O'3-NaNiO2 / BLYP / volume per atom 11 Å³/atom [measured: volume = 9.98 Å³/atom (diffraction)]
In6S7 in #11 / revPBE+D3 / heat of formation -0.6 eV/atom